Computed values

[DFT-PBEsol] Co2PtCu4Al3 (space group P3m1, no. 156), neutral platinum antisite on the aluminum site (Pt_{Al}) (11-fold site), 30-atom cell: density of states within about 0.4 eV of the Fermi energy = 0.816 states/eV per atom, electron spin polarization in an energy window around E_F = -33.75 %, net magnetic moment of the simulation cell (spin only) = 4.097 μ_B, highest spin moment of any atom = 1.167 μ_B
[DFT-HSE06] double perovskite In2MnNiO6: highest spin moment of any atom = 2.830 μ_B; vs observed: ordered moment = 3 μB (for Mn, 1.5 K, neutron powder diffraction)
[DFT-HSE06] TiNb2WAl12 (space group Cmm2), neutral Nb-on-Al antisite (next to 8 Al, 3 Nb and 1 W), 48-atom cell, from the pure elements (remark: doubtful: it includes the strain energy of another functional's geometry): ΔE_f = 1.42 eV
[TASK] Hf3TaRh2 (110) surface (space group P4/mmm, no. 123), 9.2 Å film: workfunction = 3.85 eV